Computed values

At the r²SCAN level, RhV (No. 65) shows an average volume per atom of 13.4 Å³/atom. Experimentally, RhV (P4/mmm) has a volume of 13.58 Å³/atom (diffraction).

According to PBEsol, potassium hexafluorotantalate(V) (No. 166) (at the lattice parameters of TlTaF6) has a softest optical mode frequency at q = 0 (negative if unstable) of 14.90 cm-1, a mean high-frequency relative permittivity of 2.045, a polarization-averaged long-wavelength refractive index of 1.430 and a signed birefringence (nε − nω) of 0.013.

At the GFN1-xTB (tight binding) level, Al4NPAs2 (P-42m) (+2% biaxial strain in the (001) plane, other dimensions held) (remark: without LO-TO splitting) shows a highest-frequency Γ mode without LO–TO splitting of 372 cm-1.

At the PBEsol level, Pt2SiTi3 (No. 123) shows a bulk elastic modulus of 194 GPa.

According to DD-r2SCANH+SOC, Al2GaIn2Sb5 (No. 119) has a theoretical min. direct gap of 0.796 eV.

At the r²SCAN level, AlIn2N6Sc3 (No. 10) shows a theoretical min. direct gap of 1.392 eV.

At the WC level, wurtzite beryllium telluride shows a theoretical VBM–CBM gap of 2.14 eV. Measurements on BeTe (F-43m) find a band gap of 2.8 eV (indirect).

At the PBEsol+D3 level, AgBaBiSr (No. 216) (P = 6 GPa) shows a softest optical mode frequency at q = 0 (negative if unstable) of 75.37 cm-1.

At the PBEsol level, F8InPt2 (No. 12) (ε_biax = +3% in the (010) plane) shows an average volume per atom of 15.6 Å³/atom.

According to LDA, RuO2 (Pa-3) has a mean density of states in a window of roughly ±0.4 eV centred on EF of 0.513 states/eV per atom.

At the LDA level, Ge3O2Se4 (No. 1) (remark: doubtful: it includes the strain energy of another functional's geometry) shows an energy of mixing ΔE_mix (reference states: GeO2 and GeSe2, both in space group P3121) of 60.36 meV/atom.

According to r²SCAN, rhombohedral potassium metaniobate (No. 160) (biaxially strained by +2.4% in the (11-20) plane, cell otherwise fixed) has a theoretical min. direct gap of 3.865 eV.

According to PET-MAD-S 1.6 (machine-learned potential), CSScY (No. 186) (remark: without LO-TO splitting) has a highest-frequency Γ mode without LO–TO splitting of 584 cm-1.

According to HISS, AlIn3P4 (No. 160) has an average volume per atom of 23.9 Å³/atom.

According to r²SCAN, KTlS (P3m1) has a unit-cell edge length a of 4.253 Å, a unit-cell edge length c of 6.133 Å, a mass density of 4.763 g/cm³ and an average nearest-neighbor distance ⟨dNN⟩ of 2.926 Å.

At the EAM (force field) level, AgPdPt3 (No. 15) shows an average volume per atom of 15.0 Å³/atom.